| Formula | Symmetry | System | Functional | Remark | Result | measured |
|---|---|---|---|---|---|---|
| ordered Mg0.5Cd0.25Zn0.25O | Cm | - | GGA-PBEsol | - | density 5.743 g cm⁻³; mean NN distance 2.141 Å; a-axis lattice constant 10.74 Å; cell parameter along the b axis 6.183 Å; lattice parameter c 7.587 Å; ∠(a, c) of the conventional cell 90.10 deg | - |
| MoVO2 | P-3m1 | - | GGA-PBE | doubtful | density 7.680 g cm⁻³; mean NN distance 2.153 Å; a-axis lattice constant 2.736 Å; lattice parameter c 5.968 Å; mean bond length between the O site and its 6 nearest neighbours 2.173 Å | - |
| InGa2B3As6 | R3 | pressure: 3 GPa | rev-vdW-DF2 | - | density 5.676 g cm⁻³; mean NN distance 2.084 Å; mean first-shell distance ⟨R⟩ for the As site 2.061 Å | - |
| Ge3CO8 | Cmmm | - | GGA-PBEsol | - | density 5.641 g cm⁻³; mean NN distance 1.756 Å; a-axis lattice constant 6.173 Å; cell parameter along the b axis 6.245 Å; lattice parameter c 5.466 Å; mean bond length between the Ge site and its 6 nearest neighbours 1.896 Å | - |
| antiperovskite InSm3N | - | +0.75% [001] uniaxial strain | GGA-PBE | - | density 7.638 g cm⁻³; mean NN distance 2.711 Å; shortest bond length from In to its first coordination sphere 3.535 Å; d_max from In to its first coordination shell 3.551 Å; average Poisson strain -0.186 % | - |
| ScLi6Pb | R-3m | - | GGA-PBEsol | - | density 3.184 g cm⁻³; mean NN distance 2.771 Å; a-axis lattice constant 4.781 Å; lattice parameter c 23.22 Å; mean bond length between the Pb site and its 8 nearest neighbours 2.858 Å | - |
| AgAlS2 | P3m1 | - | GGA-PBEsol | - | density 4.625 g cm⁻³; mean NN distance 2.397 Å; a-axis lattice constant 3.495 Å; lattice parameter c 6.753 Å; shortest interatomic distance involving Ag 2.389 Å | a = 3.5, c = 6.84 Å (diffraction); AgAlS2 (chalcopyrite, I-42d): density = 3.94 g/cm³ |
| ordered Sn1.5Ge0.5C | P3m1 | - | r²SCAN | - | density 6.306 g cm⁻³; mean NN distance 2.267 Å; a-axis lattice constant 3.795 Å; lattice parameter c 9.562 Å; mean first-shell distance ⟨R⟩ for the Sn site 2.266 Å | - |
| ordered Sn0.5Ge0.5 | P6_3mc | - | GGA-PBEsol | - | density 5.576 g cm⁻³; mean NN distance 2.642 Å; a-axis lattice constant 4.309 Å; lattice parameter c 7.088 Å; shortest interatomic distance involving Sn 2.642 Å | - |
| LiAsF6 | R-3 | - | GGA-PBE | - | density 3.173 g cm⁻³; mean NN distance 1.810 Å; lattice parameter c 13.30 Å; mean bond length between the Li site and its 6 nearest neighbours 2.071 Å | a = 5.016, c = 13.028 Å (powder XRD) |
| B3PAsSb | P3m1 | - | GGA-PBEsol | - | density 5.023 g cm⁻³; mean NN distance 2.043 Å; a-axis lattice constant 3.431 Å; lattice parameter c 8.436 Å; mean bond length between the B site and its 4 nearest neighbours 2.106 Å | - |
| HgZn5Te6 | P3m1 | - | GGA-PBE | - | density 5.826 g cm⁻³; mean NN distance 2.695 Å; a-axis lattice constant 4.412 Å; lattice parameter c 21.86 Å; mean bond length between the Zn site and its 4 nearest neighbours 2.692 Å | - |
| V2CdBa3O9 | P-3m1 | - | GGA-PBE | - | density 6.163 g cm⁻³; mean NN distance 2.093 Å; a-axis lattice constant 5.777 Å; lattice parameter c 7.180 Å; mean bond length between the V site and its 6 nearest neighbours 1.946 Å | - |
| Cd3In2SiO8 | Cm | - | LDA | - | density 6.769 g cm⁻³; mean NN distance 2.003 Å; a-axis lattice constant 17.86 Å; cell parameter along the b axis 3.168 Å; lattice parameter c 6.343 Å; ∠(a, c) of the conventional cell 98.70 deg | - |
| Ge2Bi2STe4 | Cm | - | r²SCAN | - | density 6.187 g cm⁻³; mean NN distance 2.728 Å; a-axis lattice constant 13.96 Å; cell parameter along the b axis 6.084 Å; lattice parameter c 9.725 Å; ∠(a, c) of the conventional cell 134.1 deg | - |
| ilmenite-type MgGeO3 | R-3 | - | GGA-PBE | - | density 4.769 g cm⁻³; mean NN distance 1.921 Å; a-axis lattice constant 5.011 Å; lattice parameter c 13.93 Å; mean bond length between the Ge site and its 3 nearest neighbours 1.891 Å | density = 4.97 g/cm³ (ilmenite), a = 4.937, c = 13.741 Å (298 K, X-ray powder diffraction) |
| B1 SrO | - | -2% [001] uniaxial strain | GGA-PBEsol | - | density 5.145 g cm⁻³; mean NN distance 2.516 Å; shortest bond length from O to its first coordination sphere 2.516 Å; d_max from O to its first coordination shell 2.578 Å; average Poisson strain 0.430 % | unstrained SrO (cubic, Fm-3m): density = 4.99 g/cm³ (single crystal, 300 K) |
| InAgSe2 | P4/mmm | - | GGA-PBE | - | density 6.874 g cm⁻³; mean NN distance 2.812 Å; a-axis lattice constant 4.044 Å; lattice parameter c 5.623 Å; mean bond length between the In site and its 6 nearest neighbours 2.843 Å | InAgSe2 (chalcopyrite, I-42d): density = 5.8 g/cm³ |
| pyrochlore Mn2Y2O7 | - | (110)-plane biaxial strain: +1% | GGA-PBEsol | - | density 5.478 g cm⁻³; mean NN distance 1.971 Å; shortest bond length from Mn to its first coordination sphere 1.898 Å; d_max from Mn to its first coordination shell 1.922 Å; εzz (z normal to the (110) plane) -0.710 % | - |
| NbAlO4 | P-4m2 | - | GGA-PBE | - | density 5.052 g cm⁻³; mean NN distance 1.909 Å; a-axis lattice constant 3.403 Å; lattice parameter c 5.219 Å; mean bond length between the Al site and its 4 nearest neighbours 1.911 Å | - |
| AuO2 | I4_1/amd | - | r²SCAN | - | density 9.261 g cm⁻³; mean NN distance 2.016 Å; a-axis lattice constant 4.168 Å; lattice parameter c 9.454 Å; shortest interatomic distance involving Au 2.016 Å | - |
| Zn2PBr | P3m1 | - | r²SCAN+D3(BJ) | - | density 4.300 g cm⁻³; mean NN distance 2.351 Å; a-axis lattice constant 3.965 Å; lattice parameter c 6.855 Å; mean bond length between the Br site and its 3 nearest neighbours 2.634 Å | - |
| YGa2AlN4 | P-42m | - | GGA-PBE | - | density 4.970 g cm⁻³; mean NN distance 1.990 Å; a-axis lattice constant 4.734 Å; lattice parameter c 4.642 Å; mean bond length between the Y site and its 4 nearest neighbours 2.194 Å | - |
| Cr3P | I-42m | - | GGA-PBEsol | - | density 6.984 g cm⁻³; mean NN distance 2.274 Å; a-axis lattice constant 8.948 Å; lattice parameter c 4.441 Å; mean first-shell distance ⟨R⟩ for the Cr site 2.612 Å | Cr3P (tetragonal, I-4): density = 6.2 g/cm³ |